Simulation summary

[r²SCAN+rVV10] TiWRe2 in Fm-3m: calculated band gap = 0.00 eV
[DD-r²SCANH with spin-orbit coupling] α-MoO₃: calculated band gap = 3.91 eV [observed: band gap 3.2 eV (orthorhombic alpha-MoO3)]
[an optimally tuned hybrid with spin-orbit coupling] SrCaLaBiO6 in Pc: calculated band gap = 4.52 eV
[r2SCAN] Ag8CdAl2 in C2/m: calculated band gap = 0.00 eV